Calculations on antiperovskite Sc₃InN with AM05 yield a volume of 17.4 Å³/atom. When Sc3InN (Pm-3m) is measured, the volume is 17.60 Å³/atom (diffraction).
With PET-OMAD-S (machine-learned potential), we obtain for PdCuMg₂ in P4/mmm, tetragonal an elastic constant C44 of 60.57 GPa, a Poisson's ratio (Hill average) of 0.340, a longitudinal speed of sound in a polycrystal of 4.594 km/s, a transverse speed of sound in a polycrystal of 2.262 km/s and an elastic Debye temperature of 303.9 K.